First-principles data

With r²SCAN, we obtain for Mo2P3As [Cm] a density of states within about 0.2 eV of the Fermi energy of 0.158 states/eV per atom.

With r²SCAN, we obtain for Si incorporated on the Mg sublattice in ilmenite-type MgGeO3 [R-3, No. 148] (1-in-8 replacement) a calculated widest band gap in the vicinity of the Fermi level of 3.155 eV and a calculated gap between the highest occupied and lowest unoccupied levels of 1.527 eV. In the lab, undoped MgGeO3 (Pbca) shows an optical gap of 5.68 eV (polycrystal, 295 K, diffuse reflectance).

Calculations on half-Heusler ZrPdGe with LDA (remark: doubtful: it includes the strain energy of another functional's geometry) yield a formation energy from the elements of -0.8 eV/atom.

With MACE-MPA-0 (machine-learned potential), we obtain for intermetallic MnFe3Pt4Ni8 [Pmm2, No. 25] a GH of 93.36 GPa, an aggregate Young's modulus Y (VRH) of 243.4 GPa and a Voigt-Reuss-Hill Poisson ratio ν_VRH of 0.303.

With PBEsol, we obtain for Fe2Co4SiGe3 [Pmm2, No. 25] a net spin moment of 0.5 μB per atom.

Calculations on the (001) face of intermetallic Y4RhNi [C2/c, No. 15] (t_film = 10.1 Å) with PBEsol yield a vacuum work function of 3.0 eV.

Calculations on Ta incorporated on the Nb sublattice in intermetallic Nb2V3Rh [P6_3/mmc, No. 194] (1-in-12 replacement) with HISS yield a density of states within about 0.4 eV of the Fermi energy of 0.651 states/eV per atom.

Calculations on a neutral Sb vacancy (next to 4 Ga) in ordered Ga0.4Al0.6Sb [I-4m2, No. 119] (vs. pure elements, 30 atoms/cell) with LDA (remark: doubtful: it includes the strain energy of another functional's geometry) yield a formation energy E_f of 3.3 eV.

With r²SCAN, we obtain for a neutral O vacancy (site 3 of 4) in Hf2TaNbO8 (hafnium tantalum niobium oxide) [Cmm2, No. 35] (vs. pure elements, 24 atoms/cell) (remark: doubtful) a formation energy E_f of 6.3 eV.

With HSE06, we obtain for a neutral Nb vacancy in intermetallic LaNb2Al4 [I4/mmm, No. 139] (vs. pure elements, 28 atoms/cell) (remark: doubtful: it includes the strain energy of another functional's geometry) a formation energy E_f of 2.6 eV.

With r²SCAN+SOC, we obtain for a neutral Y vacancy in intermetallic YAuIn [P31m, No. 157] (vs. pure elements, 27 atoms/cell) (remark: doubtful: it includes the strain energy of another functional's geometry) a formation energy E_f of 3.2 eV.

With DD-r²SCANH, we obtain for Rh incorporated on the Sr sublattice in cubic perovskite SrSiO3 (1-in-8 replacement) a calculated widest band gap in the vicinity of the Fermi level of 4.489 eV, a calculated gap between the highest occupied and lowest unoccupied levels of 4.489 eV, a net spin magnetisation per cell of 3 μB and a maximum atom-resolved spin moment of 2.567 μB.